Simulation summary

compound & symmetry & case & functional & remark & result & measured \\
\hline
ZrGeO$_{4}$ & Cmmm & +3% [100] uniaxial strain, lateral dimensions fixed & PBEsol & doubtful & static dielectric constant 28 & - \\
Pb$_{2}$ZrTiO$_{6}$ & P4/mmm & - & HSE06 & - & theoretical electronic band gap 2.9 eV & - \\
Ti$_{2}$PtSe$_{2}$Te$_{4}$ & P3m1 & - & r2SCAN & doubtful: it includes the strain energy of another functional's geometry & heat of formation -0.8 eV/atom & - \\
BN & P-6m2 & (0001) in-plane biaxial strain of +1.6% & rev-vdW-DF2 & - & lattice parameter a 2.551 Å; lattice parameter c 6.481 Å; density ρ 2.257 g cm⁻³; average distance from each atom to its closest neighbor 1.473 Å; minimum distance from N to its nearest neighbors 1.473 Å; distance from N to its farthest first-shell neighbor 1.473 Å & unstrained BN (hexagonal B12): density 2.25 g/cm³ (X-ray density); unstrained BN (α, hexagonal, P-6m2): a = 2.504, c = 6.661 Å \\
Z-phase NbCrN & - & (001) in-plane biaxial strain of -1% & PET-MAD-S 1.6 (machine-learned potential) & - & lowest zone-center optical phonon frequency (negative if imaginary) 140.3 cm⁻¹ & - \\
CoNiSn$_{2}$ & P4/mmm & - & PBE & - & D(E) averaged from about 0.2 eV below to about 0.2 eV above E$_{F}$ 0.741 states/eV per atom; average Fermi velocity 3.507 10⁵ m/s; spin polarization near the Fermi level -40.67 %; maximum spin magnetic moment on a single atom 0.520 μB; ħω_p (directional average) 4.761 eV; intraband plasma frequency ω$_{p}$ (E ∥ ab) 4.814 eV & - \\
SrMnPb$_{2}$ & I4/mmm & - & SCAN & not the ground state & D(E) averaged from about 0.2 eV below to about 0.2 eV above E$_{F}$ 0.502 states/eV per atom; spin polarization near the Fermi level 15.82 %; maximum spin magnetic moment on a single atom 4.122 μB & - \\
chalcopyrite ZnGeAs$_{2}$ & - & - & PBEsol & - & single-crystal elastic constant C33 104.5 GPa; single-crystal elastic constant C44 52.10 GPa; Voigt-Reuss-Hill Poisson ratio ν$_{VRH}$ 0.256; aggregate compressional wave velocity V$_{P}$ 4.780 km/s; polycrystalline transverse sound velocity 2.739 km/s; θ$_{D}$ from the mean sound velocity 321.2 K & transverse speed of sound 2.73 km/s, Debye temperature 263 K (from elastic constants) \\
Sr2ZrHfO6 & Amm2 & at 6 GPa & PBE & doubtful & hole eff. mass (directional harmonic avg.) 1.270 m_0 & - \\
L12 Pt$_{3}$Mn & Pm-3m & - & PBEsol & - & lowest zone-center optical phonon frequency (negative if imaginary) 125.0 cm⁻¹ & - \\
In8PAs7 & I-42m & -0.75% biaxial strain in the (110) plane & PBEsol & - & strain energy E$_{s}$ 1.144 meV per atom; average in-plane stress (tensile positive) -0.805 GPa & - \\
In$_{4}$Al$_{2}$P$_{3}$As$_{3}$ & P3m1 & - & SevenNet-l3i5 (machine-learned potential) & - & lowest zone-center optical phonon frequency (negative if imaginary) 32.76 cm⁻¹ & - \\
Mo$_{4}$S$_{6}$SeTe & Pm & - & PBE+D3(BJ) & - & average electron effective mass 0.73 m_0 & - \\
NaAg$_{3}$I$_{4}$ & P-43m & (001) in-plane biaxial strain of +1.5% & GFN1-xTB (tight binding) & - & average electron effective mass 0.27 m_0 & - \\
Fe$_{3}$GaO$_{6}$ & R3 & (0001) in-plane biaxial strain of +0.5% & PBE & - & cell volume per atom 10 Å³/atom & - \\
rutile MnO$_{2}$ & - & under biaxial strain of -1.5% in the (100) plane, other dimensions fixed & PBEsol & - & D(E) averaged from about 0.2 eV below to about 0.2 eV above E$_{F}$ 0.232 states/eV per atom; maximum spin magnetic moment on a single atom 2.367 μB; strain energy E$_{s}$ 6.862 meV per atom; average in-plane stress (tensile positive) -7.554 GPa & unstrained MnO2 (P42/mnm): ordered moment 2.34 μB (for Mn) \\
PbAl$_{2}$TiO$_{6}$ & P4/mmm & at p = 2.5 GPa & mBJ & doubtful & hole eff. mass (directional harmonic avg.) 0.451 m_0 & - \\
MoRuSi & P-62m & - & PET-OMat-S (machine-learned potential) & without LO-TO splitting & highest-frequency Γ mode without LO–TO splitting 434 cm⁻¹ & - \\
TiCrN2 & R-3m & - & r2SCAN+rVV10 & doubtful & net magnetic moment μ 0.5 μB per atom & - \\
GeSiO$_{4}$ & F-43m & - & revPBE & doubtful & hole eff. mass (directional harmonic avg.) 1.583 m_0 & - \\
MgZn5Se6 & P3m1 & -0.8% biaxial strain in the (10-10) plane & CHGNet 0.3.0 (machine-learned potential) & - & strain energy E$_{s}$ 0.591 meV per atom; average in-plane stress (tensile positive) -0.485 GPa & - \\
TaWN2 & Pmm2 & +1% biaxial strain in the (010) plane & PET-OMat-S (machine-learned potential) & without LO-TO splitting & highest-frequency Γ mode without LO–TO splitting 573 cm⁻¹ & - \\
MgGeN2 & R3m & - & PBEsol & - & cell volume per atom 12 Å³/atom & - \\
Pd$_{4}$Sn$_{2}$Si$_{3}$ & Amm2 & - & r2SCAN+rVV10 & doubtful: it includes the strain energy of another functional's geometry & heat of formation -0.2 eV/atom & - \\